Simulation summary

Crystal	Symmetry	Theory	Remark	Result	experiment
AlTeBr	C2/m	r²SCAN+rVV10 shifted to the HSE06 gap	-	absorption threshold for vertical transitions at α = 1 μm⁻¹ 3.66 eV; calculated energy difference ΔE (absorption onset minus band gap) 0.75 eV; absorption threshold for vertical transitions at α = 10 μm⁻¹ 3.87 eV; optical absorption coefficient for vertical transitions at a wavelength of 589 nm 0.00 per μm; maximum theoretical PV efficiency for a 0.5-micrometer-thick absorber (direct absorption only) 1.1 %	-
Nb$_{6}$PdPt	Pm$\bar{3}$	DFT-r2SCAN	-	N_4d(E$_{F}$) of Nb in states/(eV·Nb atom) 1.15; N_4d(E$_{F}$) of Pd in states/(eV·Pd atom) 0.52; N_5d(E$_{F}$) of Pt in states/(eV·Pt atom) 0.50	-
Ba$_{4}$PdSn	C2/c	DFT-r2SCAN	-	net spin moment μ$_{S}$ from a spin-orbit calculation 0.57 μB per formula unit	-
La$_{2}$AgBi	P4/mmm	r²SCAN+rVV10	-	second-order elastic constant C$_{11}$ 78.8 GPa; second-order elastic constant C$_{12}$ 44.0 GPa; second-order elastic constant C$_{13}$ 43.7 GPa; second-order elastic constant C$_{33}$ 90.9 GPa; second-order elastic constant C$_{44}$ 29.7 GPa; second-order elastic constant C$_{66}$ 14.7 GPa	-
CaCu5-type LaNi$_{5}$	-	DFT-r2SCAN	metallic, and in good metals electrons carry most of the heat	bulk-to-shear modulus ratio 2.36; longitudinal wave velocity 5.18 km s⁻¹; transverse elastic wave velocity v$_{t}$ 2.70 km s⁻¹; average sound velocity 3.02 km s⁻¹; Debye temperature (Θ$_{D}$) 373 K; minimum lattice thermal conductivity κ$_{min}$ 1.0 W/m-K	Debye temperature 375 K (polycrystal, from elastic constants, from resonant ultrasound moduli at 3 K)
Y$_{4}$Zn$_{3}$Sn	R$\bar{3}$m	DFT-r2SCAN	-	Sn-site V$_{zz}$ 1.36 ×10²¹ V/m²; η of the EFG at Sn 0.00	-
Cu$_{2}$ScF$_{8}$	C2/m	DFT-r2SCAN	-	mean atomic volume 11.8 Å3/atom	-
CsCu$_{2}$AtCl$_{2}$	P2$_{1}$/m	r²SCAN+rVV10	-	Cs-site V$_{zz}$ 2.39 ×10²¹ V/m²; η of the EFG at Cs 0.52; size of the Cs NMR quadrupolar coupling C$_{Q}$ 0.199 MHz; Cs NQR frequency ν$_{NQR}$ (highest line) 0.041 MHz; Cu-site V$_{zz}$ 2.88 ×10²¹ V/m²; η of the EFG at Cu 0.50	-
SrPt3Al5	Cmcm	DFT-r2SCAN	-	E$_{form}$ -0.98 eV/atom	-
Hf$_{2}$CTe	R3m	DFT-r2SCAN	-	electronic density of states at the Fermi level N(E$_{F}$) 0.17 per eV per atom	-
RbNiPdF$_{6}$	C2	DFT-HSE06	-	calculated min. direct gap 2.85 eV	-
RbPbMnBr$_{5}$	C2/c	r²SCAN+U+rVV10	-	magnitude of the Mn spin magnetic moment with spin-orbit coupling 4.43 μB	-
SrCu$_{5}$In	I$\bar{4}$m2	DFT-r2SCAN	-	colour parameter L* 83; color coordinate a* 6; CIE b* 12; C*$_{ab}$ 13	-
KLa$_{2}$CuS$_{4}$	Cmcm	r²SCAN+rVV10	-	elastic shear modulus 26.1 GPa; Young's modulus E 66.8 GPa; negative ratio of transverse to axial strain 0.28; crystallographic density D$_{x}$ 4.14 g cm⁻³; bulk modulus −V(∂P/∂V) 50.5 GPa; universal anisotropy index A^U 0.41	-
La$_{4}$FeCl$_{5}$	C2/m	r²SCAN+rVV10	-	Cl 3p orbital occupancy per atom 5.3; occupied Cl 3p band center relative to the Fermi level -6.30 eV	-
CoRh$_{3}$As$_{4}$	Pm	DFT-r2SCAN	-	calculated energy band gap 0.00 eV	-